According to GW (G₀W₀@HSE06), chalcopyrite ZnSnAs2 (space group I-42d) (-2.4% uniaxial strain along [001], other dimensions held) has a calculated min. direct gap of 0.836 eV. In experiments on unstrained ZnSnAs2 (I-42d), the band gap is 0.7 eV (polycrystal, thermal gap from Arrhenius slope of high-temperature conductivity).

According to LC-ωPBE, GaAl2BN4 (space group I-42m, tetragonal) has a calculated min. direct gap of 9.493 eV.

According to HSE06, Ca3Al2Te6 (space group R3, rhombohedral) (biaxial ε_∥ = -2%, (0001) plane) has a calculated min. direct gap of 1.800 eV.

At the PBEsol level, In2Al5P4As3 (space group R3m, rhombohedral) shows a calculated min. direct gap of 1.096 eV.

According to r2SCAN, Ga2GeTe (space group I-42d, tetragonal) (under 4 GPa pressure) has a calculated min. direct gap of 1.129 eV.

According to r2SCAN, SrCaSc2P2O2 (space group Pm, monoclinic) has a calculated min. direct gap of 1.980 eV.

According to QSGW, KRbCa2AsSb (space group P4mm, tetragonal) has a calculated min. direct gap of 2.655 eV.

At the HISS level, BaSiF6 (space group Fm-3m, cubic) (biaxial ε_∥ = +4.5%, (001) plane) shows a calculated min. direct gap of 9.666 eV.

At the mTASK level, GaBiO4 (space group Cmmm, orthorhombic) shows a calculated min. direct gap of 0.364 eV.

At the B3LYP level, Si3Ge2Sn (space group I-4m2, tetragonal) shows a calculated min. direct gap of 1.353 eV.

At the MS1 level, InSbS3 (space group Cmc2_1, orthorhombic) shows a calculated min. direct gap of 1.384 eV.

At the evGW@r2SCAN level, LiZrRhSn (space group F-43m, cubic) shows a calculated min. direct gap of 2.259 eV.

At the HSE06 level, CoPS (space group Pmn2_1, orthorhombic) (under uniaxial strain of +1% in the [100] direction) shows a calculated min. direct gap of 1.987 eV, a strain energy E_s of 1.036 meV/atom and an axial stress under uniaxial loading (tensile positive) of 2.492 GPa.

According to Hartree-Fock, BaAg2O2 (space group I4_1/amd, tetragonal) has a calculated min. direct gap of 10.10 eV.

According to DD-RSH-CAM, Pb2CdS3 (space group Immm) (+4.5% biaxial strain in the (001) plane) has a calculated min. direct gap of 1.654 eV.

According to r2SCAN, MgAs2 (space group I4_122, tetragonal) (under 2 GPa pressure) has a calculated min. direct gap of 1.206 eV.

At the vdW-DF-cx level, Ba2Te2SeS (space group P1, triclinic) (biaxial ε_∥ = +2.4%, (001) plane) shows a calculated min. direct gap of 0.818 eV.

According to DD-RSH-CAM, La4Ti3O12 (space group R-3, rhombohedral) (biaxial ε_∥ = +0.75%, (0001) plane) has a calculated min. direct gap of 5.581 eV. In the lab, unstrained La4Ti3O12 (R-3) shows a band gap of 3.95 eV (powder, diffuse reflectance onset).

At the DD-r2SCANH level, SnO (space group Pmn2_1, orthorhombic) (+2% biaxial strain in (001), no Poisson relaxation) shows a calculated min. direct gap of 3.546 eV. Experiment gives unstrained SnO (P4/nmm) a smallest direct gap of 2.27 eV.

At the DD-r2SCANH level, LaSbS2F2 (space group Pmn2_1, orthorhombic) shows a calculated min. direct gap of 3.034 eV.

At the B3PW91 level, AlBN2 (space group P-4m2, tetragonal) shows a calculated min. direct gap of 4.886 eV.

At the HSE06 level, Cd2CuInS4 (space group I-42m, tetragonal) (cell parameters taken from Mg2CuInS4) shows a calculated min. direct gap of 1.616 eV.

At the SCAN+rVV10 level, Al3GaC2O2 (space group Fmm2, orthorhombic) shows a calculated min. direct gap of 1.672 eV.

At the DD-r2SCANH level, HfZrO4 (space group I-4m2) shows a calculated min. direct gap of 6.946 eV.

According to PBEsol0, La4Se3O4 (space group Amm2, orthorhombic) has a calculated min. direct gap of 3.044 eV. Experimentally, it has a band gap of 1.89 eV (diffuse reflectance).

At the PBEsol level, Ga2Sc2BN5 (space group Imm2, orthorhombic) shows a calculated min. direct gap of 1.835 eV.

At the HSE06 level, Li2Sr2PAs (space group P-6m2, hexagonal) shows a calculated min. direct gap of 2.033 eV.

According to SCAN+rVV10, ScGeTe3 (space group P-31m, trigonal) (cell parameters taken from ScSiTe3) has a calculated min. direct gap of 1.008 eV.

According to LAK, ilmenite-type LiNbO3 (space group R-3) (+2% biaxial strain in the (11-20) plane) has a calculated min. direct gap of 4.566 eV. When unstrained LiNbO3 (R3c) is measured, the smallest direct gap is 3.8 eV (single crystal, optical absorption).

At the LDA level, Cs3KAu4 (space group Pm-3m, cubic) shows a calculated min. direct gap of 0.866 eV.

At the PBEsol+U level, SrPbF6 (space group R-3m, rhombohedral) (cell parameters taken from SrGeF6) shows a calculated min. direct gap of 3.351 eV.

According to HSE06, Ca2InSbO6 (space group C2/m, monoclinic) (biaxial ε_∥ = -1.6%, (100) plane) has a calculated min. direct gap of 4.178 eV. In experiments on unstrained Ca2InSbO6 (P21/c), the band gap is 4.5 eV (powder, diffuse reflectance).